Compound  Space group  System  lab value  Theory  Result
vacancy-ordered double perovskite Cs2SnBr6  -  -  -  HSE06  computed band gap 2.51 eV
chalcopyrite AgGaS2  I-42d  -1.5% biaxial strain in the (110) plane  unstrained AgGaS2 (I-42d): volume = 21.30 Å³/atom (diffraction)  HSE06  atomic volume 21.4 Å^3/atom
Ag4Au2TaNbSe7S  Pm  -  -  r2SCAN+SOC  ΔH_mix relative to Ag4Au2TaNbS8 (P-4m2) and Ag4Au2TaNbSe8 (P-4m2) -2.247 meV per atom
H2I3  Fdd2  -  -  r2SCAN+D3(BJ)  E_f -0.12 eV/atom